## C₁₀H₁₁NO₄S [P-1, #2]
r2SCAN+rVV10 results
pressure coefficient of the band gap dE_g/dP: -64.8 meV/GPa
theoretical band gap volume deformation potential: 0.58 eV
theoretical dE_g^dir/d ln V: 0.64 eV
inverse volume compressibility: 9.0 GPa

## LaInTe2 [Amm2]
r2SCAN+rVV10 results
pressure coefficient of the band gap dE_g/dP: -15.6 meV/GPa
theoretical band gap volume deformation potential: 0.81 eV
theoretical dE_g^dir/d ln V: 0.00 eV
inverse volume compressibility: 51.9 GPa

## BaZnO2 [Pnma]
r²SCAN results
pressure coefficient of the band gap dE_g/dP: 27.1 meV/GPa
theoretical band gap volume deformation potential: -2.11 eV
theoretical dE_g^dir/d ln V: -3.20 eV
inverse volume compressibility: 78.0 GPa

## SnBa₂AsP [P2₁/m, #11]
r2SCAN+rVV10 results
pressure coefficient of the band gap dE_g/dP: 47.8 meV/GPa
theoretical band gap volume deformation potential: -1.62 eV
theoretical dE_g^dir/d ln V: -1.79 eV
inverse volume compressibility: 33.8 GPa

## Cu2CdSiSe4 [I-42m]
r²SCAN results
pressure coefficient of the band gap dE_g/dP: 60.2 meV/GPa
theoretical band gap volume deformation potential: -4.05 eV
theoretical dE_g^dir/d ln V: -4.05 eV
inverse volume compressibility: 67.3 GPa

## ScLaO₂S [P4mm, #99]
r²SCAN results
pressure coefficient of the band gap dE_g/dP: 15.3 meV/GPa
theoretical band gap volume deformation potential: -1.47 eV
inverse volume compressibility: 96.0 GPa

## (VO)₃(AsO₄)₂·2H₂O [P-1, #2]
r2SCAN+U results
pressure coefficient of the band gap dE_g/dP: -12.7 meV/GPa
theoretical band gap volume deformation potential: 0.94 eV
theoretical dE_g^dir/d ln V: 0.96 eV
volume scaling exponent of the magnetic moment: 0.22
inverse volume compressibility: 74.2 GPa

## Sr3Te2Se [P-3m1]
r2SCAN+rVV10 results
pressure coefficient of the band gap dE_g/dP: -66.1 meV/GPa
theoretical band gap volume deformation potential: 2.61 eV
theoretical dE_g^dir/d ln V: 1.92 eV
inverse volume compressibility: 39.5 GPa

## C12H9Br2NO2S [P-1]
r2SCAN+rVV10 results
pressure coefficient of the band gap dE_g/dP: -39.9 meV/GPa
theoretical band gap volume deformation potential: 0.43 eV
theoretical dE_g^dir/d ln V: 0.43 eV
inverse volume compressibility: 10.7 GPa

## barium vanadium oxide (BaVO₃) [C222₁, #20]
r2SCAN+U results
pressure coefficient of the band gap dE_g/dP: -46.7 meV/GPa
theoretical band gap volume deformation potential: 5.69 eV
theoretical dE_g^dir/d ln V: 6.44 eV
volume scaling exponent of the magnetic moment: 0.16
inverse volume compressibility: 122 GPa

## monoclinic CaSi₂O₅
r²SCAN results
pressure coefficient of the band gap dE_g/dP: 56.5 meV/GPa
theoretical band gap volume deformation potential: -9.88 eV
theoretical dE_g^dir/d ln V: -9.20 eV
inverse volume compressibility: 175 GPa
lab value: bulk modulus 178.2 GPa (single crystal, single-crystal X-ray diffraction to 5.9 GPa)

## MgRbPO₄ [Pna2₁, #33]
r²SCAN results
pressure coefficient of the band gap dE_g/dP: 131 meV/GPa
theoretical band gap volume deformation potential: -4.90 eV
theoretical dE_g^dir/d ln V: -4.90 eV
inverse volume compressibility: 37.4 GPa

## double perovskite OsFeCa₂O₆
r2SCAN+U results
pressure coefficient of the band gap dE_g/dP: -5.5 meV/GPa
theoretical band gap volume deformation potential: 0.99 eV
theoretical dE_g^dir/d ln V: -1.63 eV
volume scaling exponent of the magnetic moment: 0.16
inverse volume compressibility: 180 GPa

## AlTa2O6 [P42/mnm]
r²SCAN results
pressure coefficient of the band gap dE_g/dP: -1.7 meV/GPa
theoretical band gap volume deformation potential: 0.44 eV
theoretical dE_g^dir/d ln V: 0.27 eV
volume scaling exponent of the magnetic moment: 0.17
inverse volume compressibility: 258 GPa

## FeCaGe₂O₆ [C2/c, #15]
r2SCAN+U results
pressure coefficient of the band gap dE_g/dP: -10.0 meV/GPa
theoretical band gap volume deformation potential: 1.06 eV
theoretical dE_g^dir/d ln V: 1.04 eV
volume scaling exponent of the magnetic moment: 0.02
inverse volume compressibility: 106 GPa

## sodium platinum sulfide (Na₂PtS₂) [Cmc2₁, #36]
r²SCAN results
pressure coefficient of the band gap dE_g/dP: 15.6 meV/GPa
theoretical band gap volume deformation potential: -0.66 eV
theoretical dE_g^dir/d ln V: -0.64 eV
inverse volume compressibility: 42.1 GPa

## C₅H₁₁CoNO₇S [P2₁, #4]
r2SCAN+rVV10 results
pressure coefficient of the band gap dE_g/dP: -4.9 meV/GPa
theoretical band gap volume deformation potential: 0.13 eV
theoretical dE_g^dir/d ln V: 0.12 eV
volume scaling exponent of the magnetic moment: -0.01
inverse volume compressibility: 26.7 GPa

## C₈H₂₂N₈NiO₁₀ [P-1, #2]
r2SCAN+rVV10 results
pressure coefficient of the band gap dE_g/dP: 59.1 meV/GPa
theoretical band gap volume deformation potential: -1.56 eV
theoretical dE_g^dir/d ln V: -1.26 eV
inverse volume compressibility: 26.4 GPa

## InLaOSe₂ [P4/nmm, #129]
r²SCAN results
pressure coefficient of the band gap dE_g/dP: -65.2 meV/GPa
theoretical band gap volume deformation potential: 4.42 eV
theoretical dE_g^dir/d ln V: 4.15 eV
inverse volume compressibility: 67.7 GPa

## AgBS₂ [I-42d, #122]
r²SCAN results
pressure coefficient of the band gap dE_g/dP: -32.4 meV/GPa
theoretical band gap volume deformation potential: 3.15 eV
theoretical dE_g^dir/d ln V: 3.51 eV
inverse volume compressibility: 97.4 GPa

## lanthanum cobalt iron oxide (La₄Co₃FeO₁₂) [P-1, #2]
r2SCAN+U results
pressure coefficient of the band gap dE_g/dP: -3.5 meV/GPa
theoretical band gap volume deformation potential: 0.63 eV
volume scaling exponent of the magnetic moment: 0.66
inverse volume compressibility: 179 GPa

## WO₅As [C2/c, #15]
r2SCAN+U results
pressure coefficient of the band gap dE_g/dP: 14.7 meV/GPa
theoretical band gap volume deformation potential: -0.74 eV
theoretical dE_g^dir/d ln V: -1.00 eV
volume scaling exponent of the magnetic moment: 0.15
inverse volume compressibility: 50.5 GPa

## GaAlF4 [C2/m]
r2SCAN+rVV10 results
pressure coefficient of the band gap dE_g/dP: -22.8 meV/GPa
theoretical band gap volume deformation potential: 0.56 eV
inverse volume compressibility: 24.3 GPa

## MnSeO₄·5H₂O [P-1, #2]
r2SCAN+U+rVV10 results
pressure coefficient of the band gap dE_g/dP: -72.6 meV/GPa
theoretical band gap volume deformation potential: 2.47 eV
theoretical dE_g^dir/d ln V: 2.46 eV
volume scaling exponent of the magnetic moment: 0.00
inverse volume compressibility: 34.0 GPa